Simulation summary

crystal	symmetry	system	functional	remark	result	measured
barium monoferrite (BaFe2S4)	I4/m	ε_biax = +2.4% in the (001) plane	PBE	-	hole effective mass (harmonic mean over directions) 1.978 mₑ; maximum site-projected spin moment 2.631 μ_B; elastic strain energy 4.771 meV per atom; average in-plane normal stress (+ tensile, − compressive) 1.503 GPa	-
Pb2SSe	P2/m	ε_biax = +1% in the (010) plane	PBEsol	-	elastic strain energy 1.714 meV per atom; average in-plane normal stress (+ tensile, − compressive) 1.005 GPa	-
TiVP4O14	P1	ε_biax = -1% in the (001) plane	PBE	-	maximum site-projected spin moment 0.784 μ_B; elastic strain energy 0.936 meV per atom; average in-plane normal stress (+ tensile, − compressive) -1.152 GPa	-
SiO2	P6422	+1.6% biaxial strain in the (0001) plane	non-SCC DFTB (tight binding)	-	elastic strain energy 2.857 meV per atom; average in-plane normal stress (+ tensile, − compressive) 2.205 GPa	-
Ga2PAs	Cmm2	-	PBEsol	-	effective mass of electrons 0.07 mₑ	-
rock-salt MgSe	-	-	r2SCAN	-	theoretical E_gap 2.52 eV	MgSe (zinc blende, F-43m): band gap = 4.05 eV (300 K)
CoCd2	Fddd	-	PW91	-	magnetization M 0.35 μ_B/atom	-
Cd2AgSn2	I4_1/amd	-	PBEsol	-	average volume per atom 24.0 Å³/atom	-
Rh2O3(II)-type In2O3	-	-	PBEsol	-	average volume per atom 12.4 Å³/atom	In2O3 (R-3c): volume = 12.61 Å³/atom (diffraction)
SnSSe	-	2D slab, -0.8% in-plane biaxial strain	HSE06	doubtful	electron affinity χ 5.06 eV	-
Bi2ScSbSe2Te4	-	2D slab, +6% in-plane biaxial strain	PBE	-	effective mass of electrons 0.22 mₑ	-
As2Se3	-	sheet	PBEsol	-	IP 5.13 eV	-
In2GaAlO6	Cm	-	HSE06@PBE	-	theoretical E_gap 2.99 eV	-
AuCdPb8	C222	-	PET-OMAD-S (machine-learned potential)	-	formation energy 0.03 eV/atom	-
Sr6GaN5	P63/mcm	-	MACE-MPA-0 (machine-learned potential)	-	bulk elastic modulus 60 GPa	-
SnSiCO6	P2	-	HSE06@PBE	-	theoretical E_gap 4.33 eV	-